First-principles data

* HfP5Y4 (I4/mmm): r2SCAN meta-GGA formation energy -1.75 eV/atom
* As3Sr3Zn (Cmce): r²SCAN+rVV10 formation energy -1.13 eV/atom
* BaNi2P4 (Fddd): r2SCAN meta-GGA formation energy -0.73 eV/atom
* F5H8N2NbO (C2/c): r²SCAN+rVV10 formation energy -1.69 eV/atom
* CoSi (P21/c): r2SCAN meta-GGA formation energy -0.45 eV/atom; vs experiment: CoSi (P213): formation enthalpy = -94.59 kJ/mol (298 K, Knudsen effusion mass spectrometry)
* Sc2Fe3Al9 (C2/c): r2SCAN meta-GGA formation energy -0.35 eV/atom
* AsCdCl (P21/m): r²SCAN+rVV10 formation energy -0.70 eV/atom
* C18H12O14Yb2 (P-1): r²SCAN+rVV10 formation energy -0.93 eV/atom
* LaPd2Sn2 (C2/m): r2SCAN meta-GGA formation energy -0.83 eV/atom
* Ba2Ga3Sr2 (C2/m): r2SCAN meta-GGA formation energy -0.34 eV/atom
* Mn3Cr3W2O16 (P1): r²SCAN+U formation energy -2.06 eV/atom
* Cs2SbAs (Imm2): r²SCAN+rVV10 formation energy -0.56 eV/atom
* K2O12SiTe3 (R-3m): r2SCAN meta-GGA formation energy -1.59 eV/atom
* Co2Sc6Si (Immm): r2SCAN meta-GGA formation energy -0.33 eV/atom
* C10H10Cl2N2Pd (C2/c): r²SCAN+rVV10 formation energy -0.13 eV/atom
* La2NiZn (P21/m): r2SCAN meta-GGA formation energy -0.28 eV/atom
* NbO2 (I41/amd): r2SCAN meta-GGA formation energy -2.72 eV/atom; vs experiment: Nb2O4 (I41/a): formation enthalpy = -387.8 kcal/mol, or -2.803 eV/atom (298 K)
* Au2Ti3Zn4 (C2/m): r2SCAN meta-GGA formation energy -0.34 eV/atom
* CoCuPdZr2 (P21/m): r2SCAN meta-GGA formation energy -0.33 eV/atom
* Sc2FeNiGa4 (Amm2): r2SCAN meta-GGA formation energy -0.52 eV/atom
* BaNi10Y (Pmmm): r2SCAN meta-GGA formation energy -0.08 eV/atom
* Co3Ga16Tb4 (P4/mmm): r2SCAN meta-GGA formation energy -0.53 eV/atom
* Mn5NiS8 (F-43m): r2SCAN meta-GGA formation energy -0.88 eV/atom
* goosecreekite (CaAl2Si6O16·5H2O): r2SCAN meta-GGA formation energy -2.35 eV/atom
* NbSe3 (P21/m): r²SCAN+rVV10 formation energy -0.77 eV/atom
* La2RuCu3Sn4 (P-4m2): r2SCAN meta-GGA formation energy -0.44 eV/atom
* AlMo4V (C2/m): r2SCAN meta-GGA formation energy -0.12 eV/atom
* CsF4H5I2O6 (P21/c): r2SCAN meta-GGA formation energy -1.24 eV/atom
* F6OsRb (R-3): r2SCAN meta-GGA formation energy -2.42 eV/atom
* CdCl5CuTl2 (Cmc21): r²SCAN+rVV10 formation energy -1.16 eV/atom
* B5Ir3Mo2 (Imm2): r2SCAN meta-GGA formation energy -0.40 eV/atom
* Mn2RhS4 (P4122): r2SCAN meta-GGA formation energy -0.85 eV/atom